full-Heusler FeCo2Ga, +1.6% (001) biaxial strain / HSE03 / net spin moment: 1.54 μB/atom; vs observed: unstrained FeCo2Ga (Fm-3m): saturation moment per atom = 1.29 μB
orthorhombic Mn5Pb (Cmmm) / WC / net spin moment: 0.52 μB/atom
rhombohedral Zr2CrFe3 (R-3m) / DFT-LDA (remark: not the ground state) / net spin moment: 0.57 μB/atom
tetragonal MnSb2 (I4/mcm) / SCAN / net spin moment: 1.17 μB/atom
rhombohedral NaReCl6 (R-3) / MS-B86bl / net spin moment: 0.25 μB/atom
tetragonal Fe2C (I4/mcm) / AM05 / net spin moment: 1.13 μB/atom; vs observed: Fe2C (ε): saturation moment per atom = 1.15 μB
tetragonal Cs2MoOF5 (I4mm) / r²SCAN+D3(BJ)-ATM / net spin moment: 0.11 μB/atom
Cu3Au-type Ni3In, +1.2% [001] uniaxial strain / HSE06 hybrid DFT / net spin moment: 0.35 μB/atom
NiAlF6 (C2/m) / r²SCAN+rVV10 / net spin moment: 0.12 μB/atom
La2VNiO6 (R-3) / HSE06 hybrid DFT (remark: not the ground state) / net spin moment: 0.30 μB/atom
rhombohedral KGdTe2 (R-3m), +0.8% [0001] uniaxial strain / r2SCAN meta-GGA / net spin moment: 1.75 μB/atom
Ba2LuFeO6 (Fm-3m) / LAK (remark: not the ground state) / net spin moment: 0.30 μB/atom
orthorhombic Fe2CoNi (F222) / vdW-DF-cx / net spin moment: 1.80 μB/atom
cubic Co4N (Pm-3m), (111) plane strained biaxially by +3%, remaining dimensions unchanged / r²SCAN+SOC / net spin moment: 1.37 μB/atom
rhombohedral MgMnC2O6 (R-3) / DFT-LDA / net spin moment: 0.50 μB/atom
MnCo2 (Fd-3m) / HSE06 hybrid DFT / net spin moment: 2.64 μB/atom
CaMg2VO4 (Cmmm) / r2SCAN meta-GGA (remark: not the ground state) / net spin moment: 0.38 μB/atom
L21 Fe2MnGa / rMS-RPBEl (remark: not the ground state) / net spin moment: 1.42 μB/atom
tetragonal FeGe2 (I4/mcm), (110) plane strained biaxially by +2.4%, remaining dimensions unchanged / OFR2 / net spin moment: 0.49 μB/atom
ScMnAsO (P4/nmm), +1% biaxial strain in the (001) plane, other dimensions held / DFT (PBEsol) / net spin moment: 0.39 μB/atom
Co2FeAl (Fm-3m), -0.75% uniaxial strain along [111] / optB88-vdW / net spin moment: 1.23 μB/atom; vs observed: unstrained Co2FeAl (Fm-3m): saturation moment per atom = 1.317 μB
cubic RuCo2Ga (Fm-3m), cell parameters taken from FeCo2Ga / TPSS / net spin moment: 1.03 μB/atom
orthorhombic Mn7S3Te4 (Imm2), cell parameters taken from Zn7S3Te4 / BLYP / net spin moment: 2.29 μB/atom
Cs2SrMnI2Br4 (I4/mmm) / M06-SX / net spin moment: 0.50 μB/atom